First-principles data

PBEsol gives tetragonal CrZrCN (P4/mmm, No. 123) (remark: not the ground state) a volume of 11 Å³/atom.
PBE gives rutile TiO<sub>2</sub> (-3% biaxial strain in the (100) plane) (remark: without LO-TO splitting) a highest zone-center phonon frequency of 787 cm-1. Measurements on unstrained TiO2 (rutile, P42/mnm) find a highest zone-centre phonon of 826 cm⁻¹ (single crystal, B2g mode).
PET-OMAD-S (machine-learned potential) gives Pb2Cd2SnS5 (R3m) a formation energy of -0.5 eV/atom.
MS2 predicts that body-centered cubic Mo has a volume of 15 Å³/atom. Experimentally, Mo (Im-3m) has a volume of 15.57 Å³/atom (diffraction).
PET-OMat-S (machine-learned potential) predicts that tetragonal MnFeNi<sub>6</sub> (P4/mmm, No. 123) (+1.6% biaxial strain in the (001) plane) has a volume of 11 Å³/atom.
SevenNet-l3i5 (machine-learned potential) gives orthorhombic Hf<sub>4</sub>CN<sub>3</sub> (Pmmm, No. 47) (+1.2% uniaxial strain along [001]) an energy relative to the unstrained cell of 1.641 meV/atom and a uniaxial stress, positive in tension of 3.679 GPa.
HSE06 gives cubic LiLaHfTiO<sub>6</sub> (F-43m, No. 216) (at 10 GPa) a calculated band gap of 4.0 eV.
GFN1-xTB (tight binding) gives trigonal Si<sub>6</sub>C<sub>5</sub>Ge (P3m1, No. 156) (at 1.5 GPa) a density of states within about 0.4 eV of the Fermi level of 0.186 states/eV per atom.
LDA gives rhombohedral Pb<sub>2</sub>ZrSnO<sub>6</sub> (R3m, No. 160) (at 5 GPa) a volume of 13 Å³/atom.
LDA gives cubic CsRbW<sub>4</sub>O<sub>12</sub> (F-43m, No. 216) (remark: doubtful: it includes the strain energy of another functional's geometry) a formation energy of -2.5 eV/atom.
PBEsol gives rhombohedral Cd<sub>2</sub>TiSnO<sub>6</sub> (R3, No. 146) (+2% biaxial strain in the (0001) plane) an energy relative to the unstrained cell of 8.981 meV/atom and a mean in-plane stress, positive in tension of 5.968 GPa.
LDA predicts that triclinic In<sub>2</sub>YAlN<sub>4</sub> (P1, No. 1) has an energy relative to the I-4 order of -4.476 meV/atom.
PBE gives tetragonal RuCuAl<sub>4</sub> (P4/nmm, No. 129) (+2% biaxial strain in the (001) plane) a volume of 17 Å³/atom.
HSE06 gives hexagonal Ga<sub>2</sub>TeSe (P-6m2, No. 187) a calculated smallest direct gap of 0.737 eV. Experimentally, GaTe0.5Se0.5 (alloy, monoclinic, C2/m) has a band gap of 1.8 eV (nanostructure, photoluminescence).
LDA gives rhombohedral InAl<sub>3</sub>O<sub>6</sub> (R3, No. 146) (remark: doubtful: it includes the strain energy of another functional's geometry) a formation energy of -3.1 eV/atom.
PBE predicts that orthorhombic CrAlO<sub>2</sub>Cl<sub>2</sub> (Pmm2, No. 25) has a net magnetic moment of 0.5 μB/atom.